DFT results

Crystal & Symmetry & Method & Result & measured \\
\hline
CaTi2O4-type magnesium chromite & - & r²SCAN+D3 & C33 395 GPa; C44 135 GPa; C66 138 GPa & - \\
cubic indium(III) oxide & - & RPBE & mean atomic volume 14.0 Å³ per atom & volume = 12.94 Å³/atom (diffraction) \\
GdAgGe & P-62m & HSE06+D3 & mean atomic volume 20.0 Å³ per atom & volume = 20.92 Å³/atom (diffraction) \\
monoclinic chromium(III) chloride & - & optB88-vdW & total magnetic moment per atom 0.75 μ_B/atom & CrCl3 (rhombohedral low-temperature phase, R-3): saturation moment per atom = 0.75 μB (in a saturating field, 2 K, magnetization) \\